Calculations on tetragonal Heusler FeRh2Sn(100) surface (6.1 Å thin film) with SOGGA yield a theoretical band gap Eg of 0.00 eV.

Calculations on orthorhombic As3 Fr2 [Fmmm] with HSE06 yield a theoretical band gap Eg of 0.96 eV.

Calculations on orthorhombic BaNb2O6 (barium metaniobate) [Pbam] with HSE12s yield a theoretical band gap Eg of 4.29 eV. When BaNb2O6 (C2221) is measured, the band gap is 3.84 eV (powder, diffuse reflectance).

With rev-vdW-DF2, we obtain for monoclinic C3 Hf2 Mo2(001) surface [C2/m] (15.6 Å thin film) a theoretical band gap Eg of 0.00 eV.

With HISS, we obtain for tetragonal Bi1 Mn1 O4(110) surface [I41/amd] (7.7 Å thin film) a theoretical band gap Eg of 0.00 eV.

With PBEsol, we obtain for tetragonal Ag1 Pt1 Y2(110) surface [P4/mmm] (5.0 Å thin film) a theoretical band gap Eg of 0.00 eV.

With LDA, we obtain for orthorhombic Ge1 Nb1 Pd1 [Pnma] a theoretical band gap Eg of 0.00 eV.

With SCAN+rVV10, we obtain for GaO [Immm] a theoretical band gap Eg of 2.16 eV.